[DFT-HSE06] silver aluminum titanium selenide (AgAlTiSe4) [I-4]: mean electron mass = 0.91 electron masses
[PET-MAD-S 1.6 (machine-learned potential)] Cl1 Cs1 F2 [P6_3/mmc]: volume = 29.9 Å³ per atom
[AM05] Hg1 S5 Se1 Zn5 [P3m1], -1.6% uniaxial strain along [0001]: onset of strong absorption (10 per μm) = 3.007 eV, reflectance at 589 nm = 22.91 %, refractive index at 589 nm = 2.818, extinction coefficient at 589 nm = 0.211, refractive index at 193 nm = 2.475, extinction coefficient at 193 nm = 1.833
[DFT-r2SCAN] lead strontium titanium oxide (PbSrTi2O6) [P4/mmm], at 6 GPa: calculated band gap = 2.38 eV [lab value: Pb0.5Sr0.5TiO3 (alloy): optical gap = 3.55 eV (film)]
[r²SCAN+D3(BJ)] 3R-Lu2CCl2, +2% uniaxial strain along [1-100] (remark: doubtful): hole mass (harmonic mean over directions) = 1.002 m_e
[DFT-HSE06] tantalum tin selenide (TaSn3Se8) [P3m1] (remark: doubtful: the average over energy may be far from the value at the Fermi level itself, and can even change the other way): density of states within about 0.4 eV of the Fermi level = 0.166 states/eV per atom
[rVV10] C16H20Te2 [P-1]: energy of formation = -0.08 eV per atom
[DFT-HSE06] Se3 Si1 Yb4 [Fmmm]: calculated band gap = 0.00 eV
[DFT-r2SCAN] Au-Ag-Sn compound Au2Ag2Sn [C2/c]: density of states within about 0.2 eV of the Fermi level = 0.271 states/eV per atom
[DFT-PBEsol] Na2SnI4 [Cmmm]: calculated smallest direct gap = 2.462 eV
[GW (G0W0 from HSE06)] Ti-Ru-Al compound TiRuAl2 [F-43m], +0.75% biaxial strain in the (111) plane: calculated smallest direct gap = 0.609 eV
[MS-PBEl] Ti4GaSn [P-6m2]: density of states within about 0.2 eV of the Fermi level = 0.943 states/eV per atom
[PET-MAD-S 1.6 (machine-learned potential)] Au [P6/mmm]: volume = 19.0 Å³ per atom [lab value: Au (Fm-3m): volume = 16.96 Å³/atom (diffraction)]
[DFT-PBEsol] As1 Np1 Se1 [P4/nmm]: density of states within about 0.2 eV of the Fermi level = 2.035 states/eV per atom, spin polarisation near the Fermi level = 91.11 %, largest spin moment on one atom = 3.573 μB
[DFT-PBEsol] Mn-Fe-Co compound MnFe5Co6 [Cmmm] (remark: doubtful): net moment = 1.28 μB per atom
[HSE12] Nb-Pt compound NbPt2 [Fd-3m]: density of states within about 0.2 eV of the Fermi level = 0.985 states/eV per atom, shear modulus (Hill average) = 106.8 GPa, Young's modulus (Hill average) = 283.6 GPa, elastic constant C11 = 377.4 GPa, elastic constant C12 = 222.1 GPa, elastic constant C44 = 132.2 GPa